Calculated properties

At the DFT-PBEsol level, Ti₂Si₂MoC₅ (P3m1) (0% unlike-species pairs, P3m1 ordering) shows a density of states N(E) averaged over approximately E_F ± 0.4 eV of 0.400 states/eV per atom and a relative energy vs. the P3m1 ordering with 25% heteroatomic pairs of 29.84 meV atom⁻¹.

At the DFT-r2SCAN level, Ag₆CdGe (silver cadmium germanide) (P4/mmm) shows a K_0 of 96 GPa.

At the DFT-PBEsol level, InGa₅P₂Sb₄ (P3m1) (+1.5% (0001) biaxial strain, out-of-plane dimension fixed) shows an E(ε) − E(0) of 4.540 meV atom⁻¹ and an average in-plane stress (σ_xx + σ_yy)/2 (tensile > 0) of 1.883 GPa.

According to DFT-PBEsol, CaV₂O₆ (calcium vanadium oxide) (C2/m) (remark: doubtful) has a directional harmonic mean hole mass ⟨1/m_h*⟩⁻¹ of 3.506 m_0.

At the WC level, ZnAlPSe (R3m) shows a wavenumber of the lowest-lying optical phonon at the Brillouin zone centre (negative if imaginary) of 73.99 cm^-1.

Experiment gives unstrained ZnSe (zincblende, F-43m) a hole mass of 0.6 m_e. According to DFT-r2SCAN, 2H-ZnSe (under uniaxial strain of -0.75% in the [1-100] direction) has a directional harmonic mean hole mass ⟨1/m_h*⟩⁻¹ of 0.373 m_0, an E(ε) − E(0) of 0.321 meV atom⁻¹ and an axial stress under uniaxial loading (tensile positive) of -0.602 GPa.

At the DFT-PBEsol level, HfTi₃O₈ (hafnium titanium oxide) (Cm) (under biaxial strain of +2% in the (100) plane) shows an E(ε) − E(0) of 7.372 meV atom⁻¹ and an average in-plane stress (σ_xx + σ_yy)/2 (tensile > 0) of 5.062 GPa.

At the PET-OMat-S (machine-learned potential) level, the Co-Ir-Ni compound Co₂Ir₆Ni (Fmmm) (remark: without LO-TO splitting) shows a maximum zone-center phonon frequency (no LO-TO splitting) of 248 cm^-1.

Experimentally, unstrained ZnS (8-layer polytype, P63mc) has a volume of 19.71 Å³/atom (diffraction). At the PET-OMAD-S (machine-learned potential) level, ZnS (P3m1) (+2% biaxial strain in the (10-10) plane) shows an average volume per atom of 19.7 Å3/atom.

At the PET-OMat-S (machine-learned potential) level, the Y-Ag-Al compound YAgAl (Imm2) shows a K_0 of 73 GPa.

According to PET-OMat-S (machine-learned potential), MgBe₃Se₄ (magnesium beryllium selenide) (P-43m) (under biaxial strain of -1.5% in the (001) plane) has an E(ε) − E(0) of 2.895 meV atom⁻¹ and an average in-plane stress (σ_xx + σ_yy)/2 (tensile > 0) of -1.599 GPa.

According to SevenNet-l3i5 (machine-learned potential), tetragonal W₅Si₃ has an average volume per atom of 14.6 Å3/atom.

According to DFT-r2SCAN, Ni8As2P (C2/m) (+1.6% biaxial strain in the (001) plane, other dimensions held) has a density of states N(E) averaged over approximately E_F ± 0.4 eV of 0.574 states/eV per atom, an E(ε) − E(0) of 7.414 meV atom⁻¹ and an average in-plane stress (σ_xx + σ_yy)/2 (tensile > 0) of 6.222 GPa.

According to PET-OMat-S (machine-learned potential), Cu13Co2 (C2/m) has an enthalpy of formation of 0.09 eV atom⁻¹.

According to PET-OMat-S (machine-learned potential), TaMoSi₃C₅ (P3m1) (remark: without LO-TO splitting) has a maximum zone-center phonon frequency (no LO-TO splitting) of 817 cm^-1.

According to HSE03, LaYH₂I₄ (C2/m) (at the lattice parameters of LaScH₂I₄) has a calculated band gap of 3.34 eV.

At the DFT-PBEsol level, Yb2Eu2Bi2O (I4/mmm) (+4.5% biaxial strain in the (001) plane) shows an average volume per atom of 27.4 Å3/atom.

At the PBEsol+SOC level, Pr2PdZnO6 (R-3) shows a maximum site-projected spin moment of 1.707 μB and a magnitude of the largest atomic orbital magnetic moment of 1.244 μB.

According to DFT-r2SCAN, AgZn₂InSe₄ (silver zinc indium selenide) (Pm) has a K_0 of 56 GPa.

At the DFT-PBEsol level, MgCd₃Zn₂S₆ (magnesium cadmium zinc sulfide) (P3m1) (under biaxial strain of -1% in the (11-20) plane) shows a calculated lowest direct band-gap energy E_dir of 1.375 eV.

At the DFT-r2SCAN level, the Ta-Ir compound Ta₂Ir (I4/mmm) shows an average volume per atom of 16.8 Å3/atom.

Experiment gives unstrained AgInO2 (R-3m) a volume of 14.63 Å³/atom (diffraction). At the DFT-r2SCAN level, delafossite AgInO₂ (R-3m) (under biaxial strain of -1% in the (11-20) plane) shows an average volume per atom of 14.7 Å3/atom.

According to DFT-PBEsol, Ti₅Al₂C₃ MAX phase has an average volume per atom of 12.9 Å3/atom.

At the r²SCAN+rVV10 level, Ti₅Ge (titanium germanide) (P-62m) shows an enthalpy of formation of -0.25 eV atom⁻¹.